Computed values

- Hf2PdPt [Cmmm]: optB88-vdW volume 18 Å³/atom
- D022 Ni3Ta, (100)-plane biaxial strain: +2.4%: r²SCAN volume 12 Å³/atom; vs experimental value: unstrained Ni3Ta (I4/mmm): volume 12.26 Å³/atom (diffraction)